Calculated properties

With r2SCAN-L, we obtain for Zr6FeBi2 (P-62m) a DOS within ~0.2 eV of E$_F$ of 0.998 states/eV per atom.
With r2SCAN, we obtain for Sr$_4$Ru$_2$CoNiSi$_4$ (P1) (remark: doubtful: a label or description may not fit the structure that was computed) a unit cell dimension c of 9.731 Å.
Calculations on MgCoNi$_3$O$_8$ (R$\bar{3}$m) with PBEsol yield a lowest optical-branch frequency at the BZ center (negative for an imaginary mode) of 171.7 cm-1.
Calculations on RuCoAg$_2$Al$_6$ (P3m1) (ε$_{biax}$ = -2.4% in the (10$\bar{1}$0) plane) with r2SCAN yield a DOS within ~0.2 eV of E$_F$ of 0.338 states/eV per atom, an elastic strain energy of 14.90 meV atom⁻¹ and an average in-plane stress (tensile positive) of -6.386 GPa.
Calculations on Fe3Co4Ga2 (P-3m1) with PBEsol+DMFT yield a largest long-lived d-shell local moment in the paramagnetic state of 2.526 Bohr magnetons and a highest instantaneous on-site magnetic moment of the d electrons of 2.745 Bohr magnetons.
Calculations on MoPt$_5$ (P4/mmm) with PET-OMat-S (machine-learned potential) (remark: without LO-TO splitting) yield a highest optical phonon frequency at Γ of 213 cm-1.
Calculations on MnFeIr$_2$Co$_2$In$_2$ (P$\bar{4}$m2) (P$\bar{4}$m2 chemical order, 100% hetero-pairs) with r2SCAN yield a magnetic moment of 1.24 μB per atom.
Calculations on Sr$_2$CdO$_3$ (I4/mmm) with PBEsol yield a theoretical min. direct gap of 1.708 eV.
With r2SCAN, we obtain for RuCo2AlC (P4/mmm) (remark: doubtful) a ΔE$_f$ of -0.14 eV atom⁻¹.
With LDA, we obtain for K$_2$S$_5$ (C2/m) a bulk elastic modulus of 30 GPa.
Calculations on RuNi2Ga (P4/mmm) with HISS (remark: doubtful) yield a magnetic moment of 0.76 μB per atom.
With SCAN, we obtain for Cs$_2$GeClBr$_3$ (Immm) (-3% (001) biaxial strain, out-of-plane dimension fixed) a directional harmonic mean hole mass ⟨1/m$_h$*⟩⁻¹ of 0.147 m0.
With r2SCAN, we obtain for Hf6PtSn (P-3) a V/N of 20.4 Å³ per atom.
With r2SCAN, we obtain for LaLuCl$_2$Br$_4$ (C2) a directional harmonic mean hole mass ⟨1/m$_h$*⟩⁻¹ of 1.871 m0.
Calculations on ZrW$_2$AlC$_4$ (C2/m) with SevenNet-0 (machine-learned potential) yield a V/N of 11.1 Å³ per atom.
With OFR2, we obtain for Cu$_4$In$_3$Sn$_3$ (P3m1) a DOS within ~0.2 eV of E$_F$ of 0.304 states/eV per atom.
Calculations on ZrSnPt$_3$Se$_{10}$ (P3m1) (ε$_{biax}$ = +1.6% in the (0001) plane) with rVV10 yield a theoretical E$_g$ of 0.00 eV.
Calculations on Rb$_2$KAg$_3$Sb$_2$ (R$\bar{3}$m) (+2% (10$\bar{1}$0) biaxial strain, out-of-plane dimension fixed) with PBEsol (remark: doubtful) yield a conduction-band effective mass of 0.34 m0.
With PBEsol, we obtain for PdTe$_2$ (Pa$\bar{3}$) a polycrystalline longitudinal elastic wave velocity v$_l$ of 3.925 km s⁻¹, a transverse wave speed c$_T$ in a polycrystalline solid of 1.829 km s⁻¹ and an elastic Debye temperature θ$_D$ of 213.5 K. In experiments on PdTe2 (trigonal CdI2 type, P-3m1), the Debye temperature is 202 K (single crystal, calorimetric, thermal relaxation calorimetry).
Calculations on Mn$_4$OsGe (Cmmm) with PBEsol+DMFT yield a largest long-lived d-shell local moment in the paramagnetic state of 1.425 Bohr magnetons, a highest instantaneous on-site magnetic moment of the d electrons of 2.438 Bohr magnetons and a mass enhancement m*/m of 2.377.
With PBEsol, we obtain for Rh (R-3m) (at 1.5 GPa) a DOS within ~0.2 eV of E$_F$ of 1.474 states/eV per atom and a Fermi velocity averaged over the Fermi surface of 4.132 10⁵ m/s.
With r2SCAN, we obtain for CoAl$_2$SO$_8$ (Cmmm) a theoretical E$_g$ of 0.21 eV.
Calculations on Ti3SiB (Cmcm) with r2SCAN yield a bulk elastic modulus of 151 GPa.
With PBEsol, we obtain for Y$_3$Ni$_2$MnAl$_3$ (P$\bar{6}$2m) (120° spin spiral) (remark: doubtful) an energy relative to the ferromagnetically initialized state of -25.55 meV per Mn atom.